| Compound | Symmetry | System | Theory | Remark | Computed band gap [eV] | lab value |
|---|---|---|---|---|---|---|
| In₃Ir₅S₁₂ | Imma | - | HSE06 | - | 1.40 | - |
| N₆ScY₅ | C2/m | - | HSE06 | - | 1.05 | - |
| BaZn3GeN4 | Cm | - | HSE06 | - | 2.12 | - |
| BeCaO₂ | P3₁21 | - | an optimally tuned hybrid | - | 8.25 | - |
| Ba₁₂CoHf₁₀O₃₆Ta | R3m | - | HSE06 | - | 4.47 | - |
| KO₆Sb₂Ta | Pc | - | r2SCAN | - | 2.52 | - |
| AsHgSb | R3m | - | r2SCAN+rVV10 | - | 0.00 | - |
| NaNpO₄ | Cmmm | - | r2SCAN+U | - | 1.45 | - |
| FO₄Tm₃ | R3̄m | - | HSE06 | 4f levels left out | 6.17 | - |
| In4SeS4 | I4/m | - | PBEsol | - | 0.00 | - |
| O₁₂Y₄Zr₃ | P1̄ | - | HSE06 | - | 5.83 | - |
| Ga₂₄N₂₆O₄Zn₇ | Imm2 | - | HSE06 | - | 2.28 | - |
| B₂CsLi₁₁O₁₆P₆ | Imm2 | - | HSE06 | - | 0.55 | - |
| AgAuK₂S₂ | P2₁/c | - | r2SCANh | - | 3.04 | - |
| SbSe₃Si | P3̄1m | - | HSE06+D3 | - | 0.66 | - |
| Ni2(PO4)F | C2/c | - | r2SCAN+U | - | 3.69 | - |
| Al₇Co₉ | Pm3̄m | - | r2SCAN | - | 0.00 | - |
| Mg₃O₄Ti | Pm3̄m | - | r2SCAN | - | 0.00 | - |
| rock-salt MgS | Fm-3m | start: r²SCAN | GW (G₀W₀@r2SCAN) | - | 4.78 | - |
| Li₂Na₃O₅Sb | C2/m | - | HSE06 | - | 4.02 | - |
| AlIn₃P₄ | P4̄3m | - | B3LYP | - | 1.98 | AlIn3P4 (alloy, P63mc): band gap 2.05 eV (nanostructure, 300 K, cathodoluminescence) |
| AuBa₂P | I4₁/amd | - | HSE06 | - | 0.96 | - |
| Be₂MgN₂ | P3̄m1 | - | GW (G₀W₀@r2SCAN) | - | 6.22 | - |
| As₂CaIn₄Sb₂Sr | P2₁/m | - | HSE06+D3 | - | 0.17 | - |
| TlScSe2 | R-3m | - | evGW0 | - | 1.54 | - |
| H₄Si₃ | P2₁/m | - | GW (G₀W₀@r2SCAN) | - | 3.97 | - |
| I₄NNbOW | P1 | - | G0W0 with spin-orbit coupling | - | 2.27 | - |
| ZnBeS2 | R3m | - | HSE06 | - | 3.86 | - |
| B₄MoSc | Pbam | - | r2SCAN | - | 0.23 | - |
| Al₂GaSb₃ | I4̄m2 | - | HSE06 | - | 1.43 | - |
| PdSeSn | Pca2₁ | - | vdW-DF3-opt2 | - | 0.00 | - |
| KSn2Br5 | I4/mcm | - | HSE06 | - | 2.98 | - |